Computed values

Within r²SCAN+rVV10, FeZrCl6 (#163) is found to have an atomic volume of 24.5 Å3/atom. Experiment gives it a volume of 25.20 Å³/atom (diffraction).
CuNi7Mn2O10 (#12) was studied in r²SCAN+U, where its atomic volume equals 9.5 Å3/atom.